PBE+D3(BJ) run on HgSSeZn(11-20) slab (space group P3m1), 4.1 Å thin film (remark: doubtful: it includes the strain energy of another functional's geometry) finished: surface energy σ = 0.33 J/m2
DFT-LDA run on CuFeIr4Se8 (space group F-43m) (remark: not the ground state) finished: electronic density of states near the Fermi level (within about 0.4 eV) = 0.504 states/eV per atom, spin polarization around the Fermi energy = -19.35 %, largest on-site spin moment = 3.239 μ_B
PBE+D3 run on In (space group Im-3m), (110) surface, 8.1 Å film finished: electronic density of states near the Fermi level (within about 0.2 eV) = 0.542 states/eV per atom
MACE-MPA-0 (machine-learned potential) run on Cr2MoSi (space group Ama2) finished: polycrystalline shear modulus in the Voigt-Reuss-Hill approximation = 118.7 GPa, polycrystalline Young's modulus (Hill) = 305.8 GPa, highest Γ-point phonon frequency of the simulation cell = 309.9 1/cm, enthalpy of mixing ΔH_mix from the Pm-3n end members Cr3Si and Mo3Si = 74.55 meV per atom, VRH Poisson's ratio = 0.288, polycrystalline longitudinal elastic wave velocity vl = 7.288 km/s
revPBE+D3(BJ) run on LiNO3 (lithium nitrate) (space group R-3c) finished: cell volume per atom = 9.9 Å^3/atom
GGA-PBE run on Hf3S4Si4Zr (space group I4mm) finished: highest Γ-point phonon frequency of the simulation cell = 410.1 1/cm, enthalpy of mixing ΔH_mix from the P4/nmm end members ZrSiS and HfSiS = -0.072 meV per atom
GGA-PBE run on Ga4InN5 (space group R3m) finished: lattice parameter along the a axis = 3.284 Å, c lattice constant = 40.47 Å
GGA-PBEsol run on B2 YZn (space group Pm-3m) finished: lattice parameter along the a axis = 3.511 Å; vs measured: a = 3.577 Å
GGA-PBE run on TiWN (space group P3m1) finished: wavenumber of the lowest-lying optical phonon at the Brillouin zone centre (negative if imaginary) = 163.4 1/cm
LDA (VWN) run on Ru2Al3 (space group I4/mmm), (001) surface, 7.2 Å film (remark: doubtful) finished: electronic density of states near the Fermi level (within about 0.2 eV) = 0.222 states/eV per atom
r²SCAN run on AlAs2Ga (space group Cm), germanium-on-gallium substitution (site 1 of 3), 16.7% Ge substitution finished: calculated largest gap near EF = 0.642 eV, calculated HOMO-LUMO energy gap ΔEHL = 0.000 eV
rev-vdW-DF2 run on SSeW (space group Cm), 2D sheet, thickness of 2 layers (remark: doubtful) finished: ionization potential (IP) = 5.26 eV
optB86b-vdW run on Ge2N8Si3Sn (space group Pm), aluminum-on-silicon substitution (site 1 of 3), substituted fraction x = 1/6 (remark: doubtful: the moment doesn't fit the electron count, so bands are partly filled on this k-mesh) finished: calculated largest gap near EF = 2.406 eV, calculated HOMO-LUMO energy gap ΔEHL = 0.000 eV
PET-MAD-S 1.6 (machine-learned potential) run on C2NbTa (space group P-6m2), neutral tantalum antisite on the niobium site, 32-atom simulation cell, with respect to the elemental phases finished: formation enthalpy = -0.11 eV
PET-OMAD-S (machine-learned potential) run on InNa (space group Pm-3m) finished: formation enthalpy = -0.06 eV atom⁻¹
GGA-PBE run on LaH2 (lanthanum dihydride), thin (111)-oriented layer, ≈10 Å thick, H → N substitution at the outermost H sites finished: work function φ = 3.79 eV
SCAN run on In2PSb (space group R3m), neutral P-on-Sb antisite, 28-atom cell, from the pure elements (remark: doubtful: it includes the strain energy of another functional's geometry) finished: formation enthalpy = -0.48 eV
GGA-PBE run on SiSn (space group P3m1) finished: electronic density of states near the Fermi level (within about 0.4 eV) = 0.159 states/eV per atom
r²SCAN run on CuNi, thin (11-20)-oriented layer, roughly 7 Å in thickness, a {110} face of the cubic parent, outermost copper substituted with platinum finished: total magnetic moment per atom = 0.39 μ_B/atom
DFT-LDA run on NaGaBr4 (sodium tetrabromogallate) (space group Cmcm) (remark: doubtful: it includes the strain energy of another functional's geometry) finished: formation enthalpy = -1.32 eV atom⁻¹
GGA-PBE run on theta-tantalum nitride(11-20) slab, 8.8 Å thin film finished: electronic density of states near the Fermi level (within about 0.2 eV) = 0.502 states/eV per atom
SevenNet-0 (machine-learned potential) run on rutile VO2 (space group P42/mnm), (001) surface, 5.6 Å film finished: surface energy σ = 0.97 J/m2
PBE+D3(BJ) run on Br3ClHf2N4Ti2 (space group Pm) (remark: doubtful) finished: hole eff. mass (directional harmonic avg.) = 0.458 m0
HSE03 run on AlNbO4 (aluminum niobate) (space group I-4m2), neutral niobium antisite on the aluminum site, simulation box of 30 atoms finished: calculated largest gap near EF = 3.076 eV, calculated HOMO-LUMO energy gap ΔEHL = 0.000 eV